Simulation summary

Within HSE06, Sc2Ge2Se5 (P-3m1) is found to have a calculated lowest direct bandgap of 1.270 eV.
MnCuO₂ (P1̄) was studied in PBEsol, where its average volume per atom equals 11.2 Å3/atom. In experiments on MnCuO2 (C2/m), the volume is 11.38 Å³/atom (diffraction).
A 2D sheet of ordered Hf₀.₅Zr₀.₅Se₂ (uniaxial ΔL/L0 = +2.4% along the in-plane direction orthogonal to a shortest lattice vector) was studied in PBE, where its E_vac − E_CBM equals 5.05 eV.
WNbS₄ (Cm) ([001] axis strained uniaxially by +0.8%) was studied in PBE+D3(BJ), where its average volume per atom equals 17.9 Å3/atom.
Within MACE-MPA-0 (machine-learned potential), Zn₆B₂C₃O₃ (Pmm2) is found to have an average volume per atom of 11.6 Å3/atom.
Within PBE0@PBE, ordered In₀.₅Ga₀.₅N (Pmn2₁) is found to have a calculated electronic band gap of 1.95 eV. When In0.5Ga0.5N (alloy, wurtzite, P63mc) is measured, the band gap is 1.75 eV (film, 295 K, optical absorption).
Within PBE, ZrTi3O8 (P2/m) is found to have a hole effective mass mh* harmonically averaged over directions of 2.407 m_0.
Within PET-OMat-S (machine-learned potential), MgNi₄Ge (P6̄m2) is found to have a C44 of 16.01 GPa, a ν_VRH of 0.382, a polycrystalline longitudinal sound velocity of 5.150 km/s, a vt (polycrystal) of 2.253 km/s and a θD^el of 329.7 K.
gallium(III) antimonide-I (-4.5% biaxial strain parallel to (111)) was studied in RPBE, where its strain energy Es equals 44.18 meV per atom and its avg. in-plane stress (+ = tension) equals -5.370 GPa.
Ru₄MoNb₃ (Pmmm) was studied in LDA, where its density of states N(E) averaged over approximately EF ± 0.2 eV equals 1.145 states/eV per atom.
PdCrOSe (Pm) ([001] axis strained uniaxially by +0.8%) was studied in LDA, where its net spin moment equals 0.00 μ_B/atom.
Within PBEsol, Hg2SeTe (P3m1) (+1% uniaxial strain along [11-20]) is found to have a unit-cell edge length a of 4.463 Å, a c lattice constant of 7.307 Å, a ρ_calc of 7.947 g/cc, a mean nearest-neighbour distance of 2.699 Å, a shortest Hg nearest-neighbour distance of 2.657 Å and a longest center-to-vertex distance in the Hg coordination polyhedron of 2.824 Å.
SnCa₃Cl₈ (P3m1) was studied in rev-vdW-DF2, where its hole effective mass mh* harmonically averaged over directions equals 4.180 m_0.
NbPI (P-6m2) was studied in LDA, where its density of states N(E) averaged over approximately EF ± 0.2 eV equals 0.961 states/eV per atom.
Within PET-MAD-S 1.6 (machine-learned potential), 2H-Si₀.₅Ge₀.₅ is found to have a compression modulus of 80 GPa.
PtIrNiAl (R3m) was studied in SevenNet-l3i5 (machine-learned potential), where its average volume per atom equals 14.0 Å3/atom.
Within Tersoff (force field), GeSi7 (P-43m) is found to have an average volume per atom of 20.3 Å3/atom.
Within PBEsol, Ni₃PtCo₃Fe (P4̄m2) (under uniaxial strain of +1.6% in the [001] direction, other dimensions fixed) is found to have a net spin moment of 1.24 μ_B/atom.
Within revTPSS, rock-salt ZrN (Fm-3m) is found to have a heat of formation of -1.87 eV atom⁻¹. Experimentally, ZrN (Fm-3m) has a formation enthalpy of -1.908 eV/atom (cubic, 298 K).
Within PBE, V2Mn2Co11Ge5 (R-3m) is found to have a heat of formation of -0.21 eV atom⁻¹.
Within rSCAN, Hf₂CaBaO₆ (Amm2) is found to have a heat of formation of -3.69 eV atom⁻¹.
Within PBE, PtSn4 (Ccce) (-3.6% biaxial strain in the (001) plane, other dimensions held) is found to have a density of states N(E) averaged over approximately EF ± 0.2 eV of 0.298 states/eV per atom.
Within HSE06@PBE, rhombohedral KO₃I (R3m) is found to have a calculated electronic band gap of 3.54 eV. Experiment gives KO3I (P1) an optical gap of 4.02 eV (single crystal, 298 K, optical absorption edge).
cobalt sulfoantimonide (P2₁3) was studied in PW91 (remark: without LO-TO splitting), where its ω_max(Γ) equals 337 cm⁻¹.
HgZnSe2 (P3m1) was studied in PBEsol, where its compression modulus equals 56 GPa.
Within HSE06@PBE, Zr₂CaBaO₆ (P4/mmm) is found to have a calculated electronic band gap of 5.13 eV.
Os₂RbS₆ (Fd3̄m) was studied in PET-OMat-S (machine-learned potential) (remark: without LO-TO splitting), where its ω_max(Γ) equals 437 cm⁻¹.
TiPtAl2 (Fm-3m) (at 4.5 GPa) was studied in PBEsol, where its density of states N(E) averaged over approximately EF ± 0.2 eV equals 0.683 states/eV per atom, its mean Fermi velocity ⟨vF⟩ equals 2.805 10⁵ m/s and its spin polarisation in the vicinity of the Fermi level equals 62.54 %.
Within PBEsol, GaInScN₃ (Cm) (+0.8% biaxial strain parallel to (100)) is found to have an average volume per atom of 13.7 Å3/atom.
Within PET-OMAD-S (machine-learned potential), ordered Ta₀.₂₅Nb₀.₇₅P (C2) ([100] axis strained uniaxially by +1.5%) is found to have a strain energy Es of 3.509 meV per atom and a uniaxial normal stress (compression negative) of 4.884 GPa.
ordered Hf₀.₂₅Ti₀.₇₅Si (Pmm2) was studied in PBE, where its average volume per atom equals 15.6 Å3/atom.
CuTi (P6̄m2) (-0.8% biaxial strain parallel to (0001)) was studied in PBEsol, where its density of states N(E) averaged over approximately EF ± 0.2 eV equals 1.032 states/eV per atom, its mean Fermi velocity ⟨vF⟩ equals 3.030 10⁵ m/s, its strain energy Es equals 1.476 meV per atom and its avg. in-plane stress (+ = tension) equals -1.812 GPa.